Simulation summary

At the DFT-LDA level, Sb6C5O5 (Cm) shows a volume of 14.0 Å³ per atom. According to DFT (PBEsol), LaZn3B (Pm-3m) (at 4 GPa) has a volume of 16.2 Å³ per atom. When ScAg2In (Fm-3m) is measured, the volume is 18.97 Å³/atom (diffraction). At the PET-OMat-S (machine-learned potential) level, ScAg2In (Fm-3m) shows a volume of 19.6 Å³ per atom. At the DFT (PBE) level, Na3RbF4 (Cmmm) shows a volume of 15.8 Å³ per atom.